Formula & Space group & Theory & V/N [Å³/atom] & measured \\
\hline
HgCl & I4/mmm & r²SCAN+D4 & 27.4 & volume = 27.35 Å³/atom (diffraction) \\
Mo & Im-3m & vdW-DF3-opt2 & 15.6 & volume = 15.59 Å³/atom (diffraction) \\
CsYZnSe$_{3}$ & Cmcm, no. 63 & DFT (r2SCAN) & 30.6 & volume = 29.82 Å³/atom (153 K, diffraction) \\
aragonite-type lead(II) carbonate & - & DFT (PBEsol) & 13.3 & volume = 13.54 Å³/atom (diffraction) \\
TlCr5Se8 & C2/m & DFT (PBEsol) & 19.5 & volume = 20.76 Å³/atom (diffraction) \\
CsCuZrS3 & Cmcm & LAK & 24.9 & - \\
half-Heusler titanium cobalt antimonide & - & PBE+U & 17.0 & - \\
dolomite calcium magnesium dicarbonate & R$\bar{3}$, no. 148 & hybrid DFT (HSE06) & 10.7 & volume = 10.67 Å³/atom (diffraction) \\